Calculated properties

crystal, symmetry, case, method, result, experimental value
KAgAu2Se2, C2/m, "temperature: 300, doping: 20", scattering in proportion to the density of states in r²SCAN with spin-orbit coupling, thermoelectric power for 10²⁰ electrons/cm³ at 300 K assuming a relaxation time inversely proportional to the density of states -51 uV/K; thermoelectric power for 10²⁰ holes/cm³ at 300 K in the DOS scattering model 48 uV/K, -
LiB3O5, P21, -, DFT (PBE), V/N 7.5 Å3/atom, "LiB3O5 (Pna21): volume = 8.90 Å³/atom (293 K, diffraction)"
Ba3Nb4O13, I4/mmm, -, "a learned potential, which relaxed it where DFT didn't", relaxed volume (MLIP only) 13.80 Å3/atom; energy of formation from structural optimisation using only a machine-learning force field -3.074 eV/atom; MLIP E_hull (MLIP-relaxed structure) 99 meV atom⁻¹, -
CuMn2F6, C2, -, r2SCAN meta-GGA, V/N 12.2 Å3/atom, -
BaPt3Ga4, P4/mmm, NM calculation, r2SCAN meta-GGA, compression modulus 91 GPa, -
NiPSe3, C2/m, -, r²SCAN+rVV10, net magnetization 0.00 μ_B/atom, -
TlZnF3, Pm-3m, -, HSE06 hybrid DFT, calculated band gap 5.09 eV, -
ZrMoBr2Cl6, P2, "double counting: following, kelvin: 600", PBEsol+DMFT at 600 K, proportion of states on the magnetic ions at that gap's poorer edge 0.0 %, -